Calculated properties

Within PET-OMat-S (machine-learned potential), alpha-trigermanium tetranitride (under biaxial strain of -2% in the (0001) plane) is found to have a strain energy of 10.88 meV/atom and a direction-averaged in-plane stress σip (positive for tension) of -6.862 GPa. Within rev-vdW-DF2, Pt2Pd2GeSi3 (Pm) is found to have a density of states within about 0.2 eV of the Fermi energy of 0.267 states/eV per atom. LaPrZn6Si4 (P6/mmm) (-2.4% biaxial strain in the (0001) plane) was studied in PBEsol, where its perpendicular strain ε⊥ along the (0001) normal equals 2.475 %. Sn2Ge3Si7 (Cm) was studied in PBEsol, where its ΔHf equals 0.10 eV per atom. Within PBE, In2GaAlO6 (P-6m2) (under biaxial strain of -4.5% in the (0001) plane) is found to have a perpendicular strain ε⊥ along the (0001) normal of 3.861 %. YInAl2N4 (P2/m) was studied in PBEsol, where its speed of sound (shear waves, polycrystal) equals 4.537 km/s and its Debye temperature (elastic) equals 677.8 K. In experiments on unstrained Ta (P-421m), the volume is 18.44 Å³/atom (295 K, diffraction). Within SevenNet-0 (machine-learned potential), β-elemental tantalum (P4_2/mnm) (under biaxial strain of +0.5% in the (001) plane) is found to have an average volume per atom of 18.8 A^3/atom. Within PET-MAD-S 1.6 (machine-learned potential), Hf3NbC2N2 (Cm) (-3% uniaxial strain along [001]) is found to have a strain energy of 11.79 meV/atom and a uniaxial stress (tension positive) of -10.60 GPa. Within PBEsol, Mn3SeO6 (R3) (at the lattice parameters of Mn3WO6) is found to have a mean nearest-neighbour distance of 1.906 Å and a mean distance d_avg of the 6 nearest atoms from the Se site of 2.061 Å. Within PBE, AuInAs2 (P4/mmm) is found to have a density of states within about 0.2 eV of the Fermi energy of 0.464 states/eV per atom and a mean carrier speed at the Fermi energy of 8.516 10⁵ m/s. Within PBEsol, SrZnF4 (P4/mmm) is found to have a wavenumber of the lowest-lying optical phonon at the Brillouin zone centre (negative if imaginary) of -95.38 cm⁻¹. Within PET-OMat-S (machine-learned potential), Ca3Pb (Pm-3m) is found to have an average volume per atom of 33.0 A^3/atom.